hexagonal nickel nitride, neutral native N interstitial, supercell of 24 atoms; PBE; maximum atomic displacement in the host lattice: 0.268 Å
AuInSn₂, (110) film, approximately 7 Å thick, indexed in the ordered unit cell, with Ag on the outermost In sites; LDA (remark: doubtful); mean density of states in a window of roughly ±0.2 eV centred on E_F: 0.479 states/eV per atom
rutile rhodium dioxide; PBEsol; ΔH_f: -0.9 eV atom⁻¹; vs expt.: formation enthalpy = -244.9 kJ/mol (powder, 298.15 K, solid-state EMF cell)
HfTiIr₂Si₄ [Pm, #6], substitutional Pt impurity at the Ir site (site 1 of 2), site fraction 1/8; PBEsol; substitution energy E_sub: -0.1 eV
NbMoIr₂Si₂ [Pmc2₁, #26]; SevenNet-l3i5 (machine-learned potential); incompressibility: 221 GPa
scandium aluminate [R3c, #161]; r2SCAN0; calculated energy gap: 7.8 eV
Mo₂S₂SeTe [Cm, #8], sheet, layer count 2; LDA; harmonic mean of the directional hole effective masses: 1.378 mₑ
Ga₃AlO₆ [R3, #146], substitutional Zn impurity at the Ga site (site 1 of 3), site fraction 1/12; LDA; total magnetization of the cell: 1 μ_B; largest local spin magnetic moment μ_spin: 0.114 μ_B
HfZr₃N₄ [Pm3̄m, #221], neutral Hf-on-Zr antisite defect, supercell of 32 atoms; PBEsol; mean density of states in a window of roughly ±0.4 eV centred on E_F: 0.303 states/eV per atom
D019 MgCd₃, substitutional In impurity at the Cd site, site fraction 1/18; AM05 (remark: doubtful); mean density of states in a window of roughly ±0.4 eV centred on E_F: 0.305 states/eV per atom
W2SSe3 [Pmn21], sheet, 2 layers; HSE06@PBE (remark: doubtful); VBM depth below vacuum: 5.5 eV
BiSbTe₃ [C2/m, #12]; HSE06; calculated energy gap: 0.3 eV
α-germanium selenide [Pnma, #62], sheet, layer count 2; rev-vdW-DF2; VBM depth below vacuum: 4.7 eV; vs expt.: GeSe (orthorhombic (GeS-type, Pnma)): ionisation energy = 5.47 eV (photoemission)
orthorhombic perovskite lanthanum scandate, substitutional Ti impurity at the Sc site, 25% Ti doping; PBE+U; total magnetization of the cell: 1 μ_B; largest local spin magnetic moment μ_spin: 0.821 μ_B
β-germanium nitride, (0001) surface, 6.2 Å thick film; HSE06@PBE; CBM depth below vacuum: 4.7 eV
rock-salt NaCl [Fm-3m], (110) surface, 9.9 Å film; LDA (remark: doubtful: it includes the strain energy of another functional's geometry); E_surf: 0.4 J/m2; vs expt.: NaCl (Fm-3m): surface energy = 0.3 J/m² (experimental)
InGa₂As₂Sb [P3m1, #156]; PET-MAD-S 1.6+D3(BJ) (machine-learned potential); isotropic shear modulus μ (Hill approximation): 29.63 GPa; Hill-averaged Young's modulus: 75.44 GPa; c11: 93.51 GPa; c12: 32.81 GPa; c13: 32.07 GPa; c33: 120.2 GPa
Ga₃Al₃Sb₅P [Cm, #8]; PBEsol; ρ: 4.704 g/cm^3; average nearest-neighbour interatomic distance: 2.558 Å; unit-cell parameter a: 14.11 Å; b lattice parameter: 4.265 Å; lattice parameter c: 12.05 Å; conventional unit cell angle β: 115.2 degrees
Mg₅Zn₂O₇ [C2/m, #12], neutral missing O atom (next to 3 Mg and 3 Zn), 56-atom supercell, elemental reference states; MACE-MPA-0 (machine-learned potential); formation energy E_f: 5.4 eV
Pt₂InAs [Pmn2₁, #31], (100) surface, 5.5 Å thick film; LDA; average nearest-neighbour interatomic distance: 2.508 Å; geometric slab thickness excluding atomic radii: 3.782 Å; minimum distance between any two atoms: 2.443 Å
NiFe [P-6m2]; r²SCAN (remark: doubtful: it includes the strain energy of another functional's geometry); ΔH_f: 0.0 eV atom⁻¹
D022 NbPd₃, neutral Nb-on-Pd antisite defect (site 2 of 2), supercell of 36 atoms; r²SCAN; mean density of states in a window of roughly ±0.4 eV centred on E_F: 0.594 states/eV per atom
Si₅C₄Ge [Cm, #8]; r²SCAN; mean density of states in a window of roughly ±0.4 eV centred on E_F: 0.088 states/eV per atom
CuPt-ordered InGaSb₂, (112̄0) surface, 9.1 Å thick film; PET-OMat-S (machine-learned potential); E_surf: 0.4 J/m2
MoOs [P-6m2], (11-20) surface, 9.6 Å film; PBEsol; E_surf: 3.2 J/m2
germanium [I4/mmm, #139], (100) surface, 10.3 Å thick hydrogen-passivated film; LDA; VBM depth below vacuum: 4.6 eV
Mo₆AlPt [Pm3̄, #200]; PBEsol; mean density of states in a window of roughly ±0.4 eV centred on E_F: 0.657 states/eV per atom
PbSnSTe [R3m], (11-20) surface, 6.6 Å film; PBE; VBM depth below vacuum: 4.4 eV
HfZr₂N₃ [Immm, #71], (001) surface, 9.7 Å thick film; PBE; average nearest-neighbour interatomic distance: 2.208 Å; geometric slab thickness excluding atomic radii: 7.883 Å; minimum distance between any two atoms: 2.157 Å
rutile vanadium dioxide [P4₂/mnm, #136], (100) surface, 4.6 Å thick film; PBEsol; magnetic moment per atom: 0.3 μB per atom
HfVS₄ [P2/m, #10]; PBE+D3(BJ); magnetic moment per atom: 0.2 μB per atom
anti-CdI2-type dititanium oxide, (101̄0) surface, 10.2 Å thick film; PBEsol; E_surf: 2.9 J/m2